First-principles data

PBEsol gives Ge2 Mg1 O6 Zn1 (Cm) an energy of formation of -1.73 eV/atom.
LDA predicts that a Be1 O2 Zn1(11-20) slab (P3m1) (film thickness 5.9 Å) has a surface energy of 1.25 J/m2.
LDA predicts that a freestanding sheet of gamma-GaSe (thickness 1 layer) has an energy of formation of -0.52 eV/atom.
PET-MAD-S 1.6 (machine-learned potential) gives Si on the As site in As1 Cl1 Mg2 (P3m1) (at a (0001) biaxial strain of -1.2% (ordered structure's axes), site fraction 1/9) a substitution energy of 2.65 eV.
PBEsol predicts that Sc on the Ca site (next to 1 Ge and 3 Si) in Ca2 Ge1 Si1 Sr2 (Pmn21) (1 in every 8 substituted) has a substitution energy of 0.30 eV.
HSE06@PBE predicts that a Mg1 O3 Zn2(010) slab (Imm2) (film thickness 19.6 Å) has an ionization energy of 7.63 eV.
LDA predicts that a wurtzite InAs(10-10) slab (P63mc) (film thickness 3.7 Å) has an ionization energy of 5.18 eV. Experimentally, InAs (F-43m) has an ionisation energy of 5.3 eV (photoemission threshold).
r2SCAN predicts that the (11-20) surface of InGaTe2 (R-3m) (6.4 Å film) (remark: doubtful: it includes the strain energy of another functional's geometry) has a surface energy of 0.30 J/m2.
r2SCAN predicts that Sb substituting for Ge (next to 1 Ge and 3 Si) in Ge3Si3C2 (P3m1) (1 in 12) has a density of states within about 0.4 eV of the Fermi level of 0.158 states/eV per atom.
LDA gives O4 Ti1 V1 (Cmmm) a lattice constant a of 6.375 Å, a lattice constant b of 6.436 Å and a lattice constant c of 2.849 Å.
SevenNet-l3i5 (machine-learned potential) predicts that Mo1 Si6 W2 (C222) has a shear modulus (Hill average) of 76.33 GPa, a Young's modulus (Hill average) of 204.2 GPa, a Poisson's ratio (Hill average) of 0.337, a longitudinal speed of sound in a polycrystal of 6.024 km/s, a transverse speed of sound in a polycrystal of 2.985 km/s and an elastic Debye temperature of 417.7 K.
PBEsol predicts that Pd2InAs (Pmn21) has a calculated band gap of 0.00 eV.
r2SCAN predicts that Hf substituting for Lu (site 2 of 3) in LaLuO3 (P3m1) (16.7% Hf) has a calculated widest gap near the Fermi level of 3.066 eV and a calculated gap between filled and empty levels of 0.000 eV. Experimentally, LaLuO3 (Pnma) has an optical gap of 5.6 eV (at an unstated temperature, on a single crystal).
MACE-MPA-0+D3(BJ) (machine-learned potential) predicts that an ordered Sn0.5Si0.5C(10-10) slab (P63mc) (film thickness 5.8 Å) has a surface energy of 1.50 J/m2.
PBE predicts that Si substituting for Sb in Al5As4Sb (I-4) (1 in 4) has a substitution energy of 1.35 eV.
PBEsol gives a neutral vacant Hf site in ordered Hf0.5Zr0.5C (R-3m) (periodic cell with 32 atoms) a density of states within about 0.4 eV of the Fermi level of 0.292 states/eV per atom.
PET-OMat-S (machine-learned potential) predicts that a freestanding sheet of In8 S1 Se4 Te3 (remark: doubtful: the cell and its end members may not have kept one structure) has an energy of mixing from In2SeS and In2SeTe as such sheets of -2.369 meV/atom.
r2SCAN gives the (001) surface of YNbO4 (P2/c) (5.3 Å film) an electron affinity of 2.97 eV.
PBE gives neutral antisite Ta on the Mo sublattice in Mo1 N2 Ta1 (P63/mmc) (pure-element reservoirs, 32-atom supercell) a defect formation energy of -1.22 eV.
PBE gives a thin film exposing the (110) face of Se1 Zn1 (approx. thickness 12 Å, S instead of the outermost Se) an electron affinity of 4.15 eV.
PBE predicts that wurtzite BP (P63mc) has a highest zone-centre vibration of the computed cell of 796.5 cm⁻¹.
PBE gives Ga6AsP2Sb3 (P31m) a volume of 25.8 Å³/atom.
PBEsol gives Mn1 Se3 Th1 (Cmcm) (remark: not the ground state) an energy of formation of -1.17 eV/atom.
mBJ predicts that Al2 In1 O6 Sc1 (Cm) has a hole mass (harmonic mean over directions) of 4.325 m_e.
PET-OMAD-S+D3(BJ) (machine-learned potential) gives a freestanding sheet of β-GaS (P63/mmc) (N = 2 layers) a cleavage energy of 0.45 J/m2.
r2SCAN predicts that C1 Si1 W2 (P-6m2) has a bulk modulus of 298 GPa.
PET-OMat-S (machine-learned potential) gives the (100) surface of IrCuAl4 (I422) (9.1 Å film) a surface energy of 1.41 J/m2.
PBEsol predicts that a Cd2 Cl1 P3(001) slab (C2/c) (film thickness 3.8 Å) has a calculated band gap of 1.57 eV. When bulk Cd2 Cl1 P3 (C2/c) is measured, the band gap is 1.87 eV (powder).
PBEsol gives TaFeP (Pnma) (remark: doubtful: it includes the strain energy of another functional's geometry) an energy of formation of -0.97 eV/atom.
PBE gives a Fe(111) slab (Fm-3m) (film thickness 9.8 Å) (remark: doubtful) a work function of 4.53 eV. Experiment gives Fe (bcc, Im-3m) a work function of 4.81 eV (single crystal, (111) face, photoemission).
PBE predicts that a Ba3 Cd2 Sb4(010) slab (C2/m) (film thickness 7.4 Å) has a mean distance to the nearest neighbour of 3.031 Å, a distance between the film's outermost nuclei of 5.462 Å and a shortest distance between two atoms of 2.789 Å.
r²SCAN+D4 predicts that neutral antisite Se on the Te sublattice (site 3 of 3) in a sheet of Bi1 Sb3 Se3 Te3 (pure-element reservoirs, 20-atom supercell) (remark: doubtful: it includes the strain energy of another functional's geometry) has a defect formation energy of -0.20 eV.